A neutral Ge-on-Si antisite (6-fold site) in GeSi5N8 (R-3m) (28-atom cell) was studied in HSE06@PBE, where its calculated widest gap in the density of states around E_F equals 3.406 eV and its calculated gap between the highest occupied and lowest unoccupied levels equals 3.406 eV. bcc iron(110) surface (Im-3m) (film thickness 9.9 Å) was studied in EAM (force field), where its surface energy σ equals 1.7 J m⁻². In the lab, Fe (δ, Im-3m) shows a mean surface energy of 1.91 J/m² (at melting point, in argon, zero creep). Within r²SCAN, Cd replacing Ga (Cd(Ga)) in strontium gallium aluminum arsenide (SrGaAl2As) (P3m1) (site fraction 1/6) is found to have a N(E) within ~0.4 eV of E_F of 0.233 states/eV per atom. Within r2SCAN+rVV10, the (010) surface of MnP-type PdGe (Pnma) (5.3 Å film) is found to have a N(E) within ~0.4 eV of E_F of 0.422 states/eV per atom. SnPBr (Cm) was studied in PBEsol, where its nearest-neighbor distance averaged over Br atoms equals 2.760 Å. Pb replacing Ga (Pb(Ga)) in aluminum indium gallium antimonide (Al2InGa3Sb6) (P31m) (site fraction 1/9) was studied in PBEsol (remark: doubtful), where its ΔE_sub equals 0.9 eV. Within SevenNet-0+D3(BJ) (machine-learned potential), SrPbTi2O6 (Fm-3m) (remark: doubtful: the cell and its end members may not have kept one structure) is found to have a SrTiO3–PbTiO3 mixing energy (Pm-3m endmembers as reference) of 0.377 meV/atom. Within PBE, the (111) surface of NbCd3 (Pm-3m) (12.2 Å film) (remark: doubtful: it includes the strain energy of another functional's geometry) is found to have a surface energy σ of 1.3 J m⁻². Within PET-OMat-S (machine-learned potential), a neutral Y vacancy (site 1 of 3) in Y3GaAlN5 (Cm) (30-atom cell, from the pure elements) is found to have a ΔE_f of 7.4 eV. Within PBE, monoclinic hafnia (P21/c) is found to have a lattice parameter a of 5.161 Å, a lattice parameter b of 5.212 Å and a cell parameter along the c axis of 5.353 Å. Experimentally, it has a = 5.117, b = 5.175, c = 5.291 Å (on the paper's own axes). SrGaSiH(11-20) surface (P3m1) (film thickness 8.4 Å) was studied in r²SCAN, where its IP equals 4.0 eV. Within PBE0@PBE, the (11-20) surface of GeSi3 (P3m1) (7.7 Å film, hydrogen-capped) is found to have an E_vac − E_CBM of 2.6 eV. Within r²SCAN, the (11-20) surface of Ti2Pt2GeSi (R3m) (4.2 Å film) (remark: doubtful: it includes the strain energy of another functional's geometry) is found to have a surface energy σ of 2.1 J m⁻². Within r²SCAN, a neutral O monovacancy (V(O)) (next to 4 Mg and 2 Zn) in ordered Mg0.75Zn0.25O (Cmmm) (32-atom supercell, referenced to the pure elements) (remark: doubtful: it includes the strain energy of another functional's geometry) is found to have a ΔE_f of 6.0 eV. Within PBEsol, the (11-20) surface of θ-TaN (P-6m2) (4.4 Å film) is found to have an average nearest-neighbor distance of 2.103 Å, a film thickness (nucleus to nucleus) of 2.764 Å and a minimum interatomic distance of 2.060 Å. Within HSE06+D3(BJ), a (010)-oriented surface of lead zinc oxide (PbZnO2) (P21/m) (film thickness 16.5 Å) (remark: doubtful: the cells may differ in a second way, such as a distortion that only some of them made, so their differences needn't come from the stated change) is found to have a calculated lowest direct band-gap energy E_dir of 2.899 eV.